Task: estimate the AM05 result for ordered Ta₀.₅Nb₀.₅N (Imm2, orthorhombic) (+1% uniaxial strain along [001]).
Answer: V/N 10.8 Å³/atom

Q: What does PET-OMat-S (machine-learned potential) give for IrV2RuO6 (R3)?
A: The V/N is 10.7 Å³/atom.

Task: estimate the DFT (PBE) result for rock-salt VN.
Answer: V/N 8.8 Å³/atom
As measured, it has a volume of 8.77 Å³/atom (diffraction).

Task: estimate the DFT (PBE) result for YGa₂ (P6/mmm, hexagonal).
Answer: V/N 21.2 Å³/atom
In the lab, YGa2 (P6/mmm) shows a volume of 21.10 Å³/atom (diffraction).

Task: estimate the MACE-MPA-0 (machine-learned potential) result for NbTiO₄ (P4/mmm, tetragonal).
Answer: V/N 10.2 Å³/atom

Task: estimate the MACE-MPA-0 (machine-learned potential) result for stannite Cu₂ZnSnSe₄ (+4.5% biaxial strain in the (001) plane).
Answer: V/N 24.6 Å³/atom
As measured, unstrained Cu2ZnSnSe4 (I-42m) has a volume of 22.93 Å³/atom (diffraction).

Q: What does DFT (PBEsol) give for Nb₄TaVC₂N₄ (Cm, monoclinic) (-1% uniaxial strain along [100])?
A: The V/N is 10.4 Å³/atom.

Q: What does r²SCAN+rVV10 give for rock-salt NaBr (-1.2% biaxial strain in the (001) plane)?
A: The V/N is 24.8 Å³/atom.
Experimentally, unstrained NaBr (Fm-3m) has a volume of 26.64 Å³/atom (diffraction).

Task: estimate the SevenNet-l3i5 (machine-learned potential) result for GaAlNAs (P3m1, trigonal).
Answer: V/N 16.9 Å³/atom

Task: estimate the DFT (PBE) result for TaNbO₅ (Cmcm, orthorhombic) (at 4 GPa).
Answer: V/N 18.3 Å³/atom

Q: What does PET-OMat-S (machine-learned potential) give for β-Mn₂V₂O₇ (+1% biaxial strain in the (100) plane)?
A: The V/N is 13.4 Å³/atom.
In the lab, unstrained Mn2V2O7 (C2/m) shows a volume of 12.85 Å³/atom (diffraction).

Task: estimate the MACE-MPA-0+D3(BJ) (machine-learned potential) result for Na₃TaNb₂O₉ (Amm2, orthorhombic).
Answer: V/N 12.7 Å³/atom